Simulation summary

* rutile hafnium(IV) oxide, at 6 GPa: GW (G₀W₀@PBE) calculated bandgap 5.55 eV; vs measured: HfO2 (amorphous) at ambient pressure: band gap = 5.7 eV (electron energy loss spectroscopy)
* vacancy-ordered double perovskite cesium hexachlorotellurate(IV), +2% biaxial strain in the (001) plane, other dimensions held: GLLB-SC calculated bandgap 4.27 eV; vs measured: unstrained Cs2TeCl6 (Fm-3m): optical gap = 3.15 eV (powder, 300 K, UV-vis absorption)
* orthorhombic ZnSnN2 (space group Pna21): DFT-PBEsol (remark: doubtful: the gap is so narrow that the bands may be crossed or inverted) calculated bandgap 0.08 eV
* Sn2HfZrO6 (space group P4/mmm): HSEsol calculated bandgap 2.62 eV
* BVC₂ (space group P3m1): TPSS calculated bandgap 0.00 eV
* Sc₂InN₃ (space group P3̄m1), +3% biaxial strain in the (0001) plane: GW (G₀W₀@PBE) calculated bandgap 2.09 eV
* SnGe6SeTe6 (space group Cm): HSE06@PBE calculated bandgap 0.61 eV
* SiSn (space group Pmma), -1% uniaxial strain along [010]: DFT-PBE calculated bandgap 0.00 eV
* perovskite-type RbNbO3 (space group Amm2): hybrid DFT (HSE06) calculated bandgap 3.70 eV
* tetragonal potassium chlorostannate: HSE06@PBE calculated bandgap 4.07 eV
* In2SeS (space group P-6m2): PBE+D3(BJ) calculated bandgap 0.51 eV
* Zn2SSe (space group P-4m2), +2.4% biaxial strain in the (110) plane: hybrid DFT (HSE06) calculated bandgap 2.45 eV
* GeSSe, isolated sheet, +3% biaxial strain in its plane: hybrid DFT (HSE06) calculated bandgap 0.99 eV
* LiPS₃ (space group C2/m): hybrid DFT (HSE06) calculated bandgap 2.84 eV
* Lu₄P₂O₃ (space group P6̄m2): DFT-PBEsol calculated bandgap 0.00 eV
* Li₄AlGa₃O₈ (space group P1), +2.4% biaxial strain in the (001) plane, other dimensions held: HSE06@PBE calculated bandgap 5.29 eV